First-principles data

compound; symmetry; method; remark; result; lab value
monoclinic Pb2NbO8Se2Cl; P21; r2SCANh; -; V/N 17 Å3/atom; volume = 16.40 Å³/atom (293 K, diffraction)
dimorphite (tetraarsenic trisulfide); -; revPBE; "it relaxed far from the starting structure; from a calculation that gave no moduli"; "elastic stiffness constant C11 0.2 GPa; elastic stiffness constant C12 0.0 GPa; elastic stiffness constant C13 0.0 GPa; elastic stiffness constant C33 0.1 GPa; elastic stiffness constant C44 0.1 GPa; elastic stiffness constant C66 0.0 GPa"; -
B19 PdTi; Pmma; revPBE+D3; -; spin magnetic moment μS on the titanium atom 0.00 μ_B; -
LuN; Fm-3m; rev-vdW-DF2; -; unit-cell edge length a 4.737 Å; a = 4.753 Å (NaCl type)
kosmochlor (CrNaSi2O6); -; rVV10; -; "elastic stiffness constant C33 274 GPa; elastic stiffness constant C44 66.1 GPa; elastic stiffness constant C66 93.6 GPa"; -
Pd2HfIn; Fm-3m; GGA-PBEsol; -; unit-cell edge length a 6.505 Å; a = 6.534 Å (polycrystal, powder X-ray diffraction)
Al2Mg3Si3O12 garnet; -; revTPSS; -; bulk elastic modulus 167 GPa; bulk modulus = 175 GPa (garnet, 298 K)
L21 SnNbNi2; -; HSE06 hybrid DFT; -; unit-cell edge length a 6.132 Å; a = 6.162 Å (AlCu2Mn type, powder)